AlIn3P2As2 (Fmm2) was studied in PET-OMAD-S+D3(BJ) (machine-learned potential), where its ΔHf equals -0.21 eV atom⁻¹.
Within WC, epsilon-dititanium nitride (No. 136) (remark: doubtful: it includes the strain energy of another functional's geometry) is found to have a ΔHf of -1.62 eV atom⁻¹. Measurements on it find a formation enthalpy of -397.4 kJ/mol (handbook value quoted as experimental).